DFT results

According to DFT-HSE06, A15 Cr3Si (biaxially strained by -1.2% in the (110) plane) (remark: without LO-TO splitting) has a highest Γ-point phonon frequency of 461 cm⁻¹.

According to DFT-PBEsol, Ga5AlAs4Sb2 [P3m1] (remark: without LO-TO splitting) has a highest Γ-point phonon frequency of 332 cm⁻¹.

According to BEEF-vdW, HfCo2Au [P4/mmm] (remark: without LO-TO splitting) has a highest Γ-point phonon frequency of 236 cm⁻¹.

Experiment gives CaWO4 (I41/a) at ambient pressure a highest zone-centre phonon of 911 cm⁻¹ (room-temperature Raman scattering). According to DFT-PBEsol, tetragonal CaWO4 (at a pressure of 6 GPa) (remark: without LO-TO splitting) has a highest Γ-point phonon frequency of 919 cm⁻¹.

At the DFT-HSE06 level, 2H delafossite AuAlO2 (remark: without LO-TO splitting) shows a highest Γ-point phonon frequency of 813 cm⁻¹.

According to DFT-PBEsol, YIrP2 [I-4m2] (cell parameters taken from YNiP2) (remark: without LO-TO splitting) has a highest Γ-point phonon frequency of 507 cm⁻¹.

At the HSE06+D3(BJ) level, SrCdAsI [R-3m] (remark: without LO-TO splitting) shows a highest Γ-point phonon frequency of 192 cm⁻¹.

At the DFT-HSE06 level, MgNi3S4 [P-43m] (remark: without LO-TO splitting) shows a highest Γ-point phonon frequency of 460 cm⁻¹.